Simulation summary

With DFT-r2SCAN, we obtain for rhombohedral Sb a volume per atom of 31 Å3/atom. Experiment gives it a volume of 30.14 Å³/atom (diffraction).
With DFT-PBEsol, we obtain for Ce3Ga [Pm-3m] a Fermi-surface average of v_F of 1.325 10⁵ m/s and a spin polarization ratio near the Fermi energy of 15.31 %.